Simulation summary

crystal; symmetry; functional; remark; result; experiment
MgK2Br6; C2/m; HSE06; -; theoretical band gap 0.00 eV; -
Ag2Te3; R-3m; r2SCAN+rVV10; -; theoretical band gap 0.00 eV; -
ZnNiSc3; Cmcm; r2SCAN; -; "electrons per atom (filled shells, Sc 3d) 2.0; band centre from the Fermi level (filled shells, Sc 3d) -1.45 eV; electrons per atom (filled shells, Ni 3d) 8.9; band centre from the Fermi level (filled shells, Ni 3d) -1.97 eV; electrons per atom (filled shells, Zn 3d) 9.9; band centre from the Fermi level (filled shells, Zn 3d) -7.40 eV"; -
Bi2GaZr3Hf3; P-62m; r2SCAN; -; energy of formation -0.48 eV/atom; -
GaScAc2O6; Fm-3m; r2SCAN; -; energy of formation -3.38 eV/atom; -
MoFe3Sr4O12; Im-3m; r2SCAN; -; mean spins with what they induce (Fe) 4.55 μB; -
CaSe2O6; P2_1/c; r2SCAN; -; theoretical least direct gap 4.19 eV; -
Zn2PdNi; P4/mmm; r2SCAN; -; "states at the Fermi level per eV per atom of its element (Ni 3d) 0.45; states at the Fermi level per eV per atom of its element (Pd 4d) 0.11; states at the Fermi level per eV per atom of its element (Zn 3d) 0.008"; -
CuI; P-3m1; r2SCAN+rVV10; -; bulk modulus 25 GPa; CuI (F-43m): bulk modulus 36.6 GPa (powder, high-pressure neutron diffraction)
Ga2Ni9Mn; P4/mmm; r2SCAN; -; net moment 0.61 μB/atom; -
Cu2Au5Ga2; C2/m; r2SCAN; -; theoretical band gap with spin-orbit coupling 0.00 eV; -
Sc5N4; R-3m; r2SCAN; -; "wavelength (dip in reflectance) 550 nm; reflectance (dip in reflectance) 13 %"; -
RhY4; Pm; r2SCAN; -; "electrons per atom (filled shells, Y 4d) 2.0; band centre from the Fermi level (filled shells, Y 4d) -1.36 eV; electrons per atom (filled shells, Rh 4d) 8.4; band centre from the Fermi level (filled shells, Rh 4d) -2.77 eV"; -
InZnBiS4; Imma; HSE06; -; theoretical band gap 1.24 eV; -
Mg2NiAg; P4/mmm; r2SCAN; -; "interband ε2 (0.5 eV) 70; interband ε2 (0.75 eV) 38; interband ε2 (1 eV) 16; interband ε2 (1.25 eV) 11; interband ε2 (1.5 eV) 11; interband ε2 (2 eV) 12"; -
K3HgF7; Cm; r2SCAN shifted to the HSE06 gap; -; "refractive index at 589 nm (at 31° from c) 0.00; refractive index at 589 nm (at 50° from a) 1.85; refractive index at 589 nm (along b) 1.90"; -
GaBa4Si3; Pmm2; r2SCAN; -; "resistivity times mean free path along worst axis 264 ×10⁻¹⁶ Ω m²; spin polarisation of current -1 %"; -
Nb2CSe2; R-3m; r2SCAN+rVV10; -; "mean Bader charge (Nb) 1.66 e; mean Bader charge (C) -1.89 e; mean Bader charge (Se) -0.71 e"; -
BaMgCu; P-62m; r2SCAN; -; "unscreened plasma energy of free electrons 3.05 eV; least unscreened plasma energy over polarisations 2.76 eV; lowest plasmon 9.26 eV; plasmonic quality −ε1/ε2 at 633 nm 0.81; sunlight absorbed by an opaque piece 36 %; daylight through a 10 nm film 42 %"; -
Zn7Au4Mg3; C2/m; r2SCAN; -; states at Fermi level with spin-orbit coupling 0.23 per eV per atom; -
CaRhPd; Imma; r2SCAN; -; "interband ε2 (3 eV) 9.1; interband ε2 (5 eV) 5.1"; -
ScMnGa; Imma; r2SCAN; -; "log moment slope with log volume 0.83; hydrostatic bulk modulus 81.9 GPa"; -
ScY2Rb3Te6; C2/m; HSE06; -; theoretical band gap 1.86 eV; -
NiBO3; R-3c; r2SCAN+U; -; "absorption of a small sphere in water (400 to 700 nm) 25 μm²/μm³; absorption of a small sphere in water (700 to 1350 nm) 21 μm²/μm³"; -
ZnPt2Ba6; P-31m; r2SCAN; -; "electrons per atom (filled shells, Ba 5p) 6.0; band centre from the Fermi level (filled shells, Ba 5p) -14.36 eV; electrons per atom (filled shells, Pt 5d) 9.5; band centre from the Fermi level (filled shells, Pt 5d) -3.03 eV; electrons per atom (filled shells, Zn 3d) 10; band centre from the Fermi level (filled shells, Zn 3d) -7.40 eV"; -
Tb3LaK4Se8; R-3m; r2SCAN+rVV10; -; "electron mass (in the ab plane) 0.54 m_e; electron mass (along c) 0.79 m_e"; -
AgMgLa4; P4/mmm; r2SCAN; -; "states at the Fermi level per eV per atom of its element (La 5d) 1.01; states at the Fermi level per eV per atom of its element (La 4f) 0.10; states at the Fermi level per eV per atom of its element (Ag 4d) 0.077"; -
MgAg3F6; P2_1/c; HSE06; -; theoretical least direct gap 1.66 eV; -
HoCa3Sb3; Cc; r2SCAN+rVV10; 4f levels left out; "energy above hull 0.0 meV/atom; density 5.29 g/cm³; formation energy with spin-orbit coupling -1.282 eV/atom"; -
TlPaOS2; P4/mmm; r2SCAN shifted to the HSE06 gap; -; "refractive index at long wavelengths 2.65; electronic permittivity 7.04; refractive index at 589 nm 3.02; birefringence at long wavelengths 0.328; birefringence at 589 nm 0.597; onset of direct absorption at 1 per μm 2.35 eV"; -
AgMg3; P6_3cm; r2SCAN; -; "field gradient Vzz (Ag) -2.30 ×10²¹ V/m²; field gradient's asymmetry (Ag) 0.41"; -
TiCrBiO6; P4_2nm; r2SCAN+U; -; bulk modulus 198 GPa; -